Calculated properties

GW (G0W0@r²SCAN) predicts that beta-RbCuC$_2$ (start: r²SCAN) has a theoretical electronic band gap of 3.27 eV.
r²SCAN+rVV10 gives Pd$_2$SeS$_2$Cl in #12 a theoretical electronic band gap of 0.43 eV.
r²SCANh predicts that the rubidium lithium lutetium chloride Rb$_2$LiLuCl$_6$ in #225 has a theoretical electronic band gap of 6.66 eV.
PBE0 predicts that potassium calcium fluoride in #161 has a theoretical electronic band gap of 9.45 eV. In the lab, KCaF3 (Pnma) shows a band gap of 10.86 eV.
HSE06 with spin-orbit coupling predicts that Tl3PS4 in I-43m has a theoretical electronic band gap of 1.76 eV. When Tl3PS4 (Pnma) is measured, the band gap is 2.2 eV (from P K emission and absorption edges, error 0.3 eV, X-ray emission and absorption).
DD-r²SCANH with spin-orbit coupling gives the rubidium aluminum fluoride Rb$_3$AlF$_6$ in #225 a theoretical electronic band gap of 12.34 eV.
HSE06 predicts that the cesium nickel gold selenide CsNi$_2$AuSe$_4$ in #65 has a theoretical electronic band gap of 1.07 eV.
HSE06 gives Po$_3$O$_4$Te$_2$ in #166 a theoretical electronic band gap of 1.53 eV.
r2SCAN predicts that Cs2TlFeO4 in C2221 has a theoretical electronic band gap of 1.12 eV.
HSE06 gives ordered Na$_{0.5}$Li$_{0.5}$BeAs in #129 a theoretical electronic band gap of 1.77 eV.
HSE06 gives the cesium lithium scandium fluoride Cs$_2$LiScF$_6$ in #225 a theoretical electronic band gap of 9.14 eV.
HSE06 predicts that the calcium actinium sulfide CaAc$_2$S$_4$ in #55 has a theoretical electronic band gap of 2.45 eV.
r2SCAN gives the lithium neodymium lutetium sulfide Li$_3$Nd$_2$LuS$_6$ in #164 (remark: 4f levels left out) a theoretical electronic band gap of 2.00 eV.
HSE06 with spin-orbit coupling predicts that PbAl2S4 in I422 has a theoretical electronic band gap of 2.23 eV.
r²SCAN+rVV10 gives LuPtSn in P-62m a theoretical electronic band gap of 0.00 eV.
GW (G0W0@r²SCAN) predicts that NaAlH4 in I41/a (start: r²SCAN) has a theoretical electronic band gap of 7.48 eV.
HSE06 predicts that ReIrSi2 in P21 has a theoretical electronic band gap of 0.16 eV.
GW (G0W0@r²SCAN) predicts that the cesium lutetium selenide CsLu$_5$Se$_8$ in #12 (start: r²SCAN) has a theoretical electronic band gap of 2.96 eV.
PBE gives Hg$_2$GeO$_4$ in #70 a theoretical electronic band gap of 1.30 eV.
PBE gives Zr$_6$CoCd$_2$ intermetallic in #189 a theoretical electronic band gap of 0.00 eV.
r2SCAN gives the titanium technetium oxide TiTc$_2$O$_6$ in #136 a theoretical electronic band gap of 0.85 eV.
HSE06 gives BaAlSiH in #156 a theoretical electronic band gap of 1.20 eV.
HSE06 predicts that AlSb in I-43d has a theoretical electronic band gap of 1.40 eV. Experimentally, AlSb (phase not stated) has a band gap of 1.6 eV (indirect, conduction minimum at X).
HSE06 gives TlIO3 in R3m a theoretical electronic band gap of 4.08 eV.
HSE06 predicts that TlBiGe$_3$Te$_5$ in #160 has a theoretical electronic band gap of 0.61 eV.
HSE06 predicts that half-Heusler FeTiTe has a theoretical electronic band gap of 2.03 eV.
HSE06 gives P3O4F5 in Cm a theoretical electronic band gap of 6.54 eV.
GW (G0W0@r²SCAN) predicts that spinel Y$_2$CdTe$_4$ (start: r²SCAN) has a theoretical electronic band gap of 1.12 eV.
PBE gives sodium borohydride in #186 a theoretical electronic band gap of 6.24 eV.
r²SCAN+rVV10 gives UO2(O2)·4H2O in C2/c a theoretical electronic band gap of 2.54 eV.
r2SCAN gives zinc metavanadate in #5 a theoretical electronic band gap of 3.41 eV. As measured, ZnV2O6 (C2/m) has a band gap of 2.09 eV (powder, diffuse reflectance).
HSE06 predicts that the sodium mercury oxide Na$_2$Hg$_3$O$_4$ in #12 has a theoretical electronic band gap of 2.75 eV.